Q: What does PBE give for LaN3 [C2/m]?
A: The enthalpy of formation is -0.52 eV/atom.

Task: estimate the r²SCAN result for Li4Cu2AlSn [P-4m2].
Answer: volume 14.4 Å^3/atom

Q: What does r²SCAN give for Mg2Au [Pnma]?
A: The α_sol (flat surface) is 18 %, the Q_LSP (−ε′/ε″) at 250 nm is 0.94, the reflectance at 250 nm is 51 %, the luminous transmittance in daylight (10 nm film) is 28 % and the reflectivity difference ΔR between polarisations at λ = 250 nm is 5 points.

Task: estimate the r2SCAN+rVV10 result for NaHCl2 [R-3m].
Answer: enthalpy of formation -1.35 eV/atom

Task: estimate the anisotropic Eliashberg theory in PBEsol result for Mg2CoH6 [Fm-3m].
Answer: T_c obtained by solving the anisotropic Eliashberg equations 18.4 K

Task: estimate the r²SCAN result for NaAlSi2S6 [Cc].
Answer: volume 24.3 Å^3/atom

Task: estimate the r²SCAN result for SrPbB8O14 [Pm].
Answer: net spin moment 0.00 Bohr magnetons per atom

Task: estimate the r²SCAN result for Na2S2 [Pnnm].
Answer: volume 23.7 Å^3/atom
When Na2S2 (R-3m) is measured, the volume is 26.23 Å³/atom (diffraction).

Q: What does r²SCAN give for Ruddlesden-Popper Sr2TiO4 [I4/mmm]?
A: The static dielectric constant is 59.8.
In the lab, it shows a static permittivity of 42 (polycrystal, microwave dielectric measurement).

Q: What does r2SCAN+rVV10 give for Sn3Se2S4 [P-3m1]?
A: The net spin moment is 0.00 Bohr magnetons per atom.

Task: estimate the HSE06 result for Zn4PTe2I [I-4].
Answer: computed E_g (direct) 2.48 eV

Task: estimate the a learned potential, which relaxed it where DFT didn't result for LiY4Ir2I2 [R-3m].
Answer: MLIP equilibrium volume V_0 27.09 Å^3/atom, MLIP formation energy of the MLIP-relaxed structure -0.932 eV/atom and ML-potential energy above competing phases at the potential's own optimised structure 108 meV atom⁻¹

Q: What does r²SCAN give for ThPCl [P4/nmm]?
A: The ρ_calc is 5.77 g/cc, the decomposition energy (negative if stable) is 238 meV atom⁻¹ and the atomisation energy per atom is 5.30 eV/atom.

Task: estimate the r2SCAN+rVV10 result for SrGeSeS [Pmc21].
Answer: enthalpy of formation -1.38 eV/atom

Q: What does r2SCAN+rVV10 give for TlGeBr2Cl [Cm]?
A: The net spin moment is 0.00 Bohr magnetons per atom.

Task: estimate the r2SCAN+rVV10 result for Tl2PtSiS4 [I4/mcm].
Answer: volume 23.1 Å^3/atom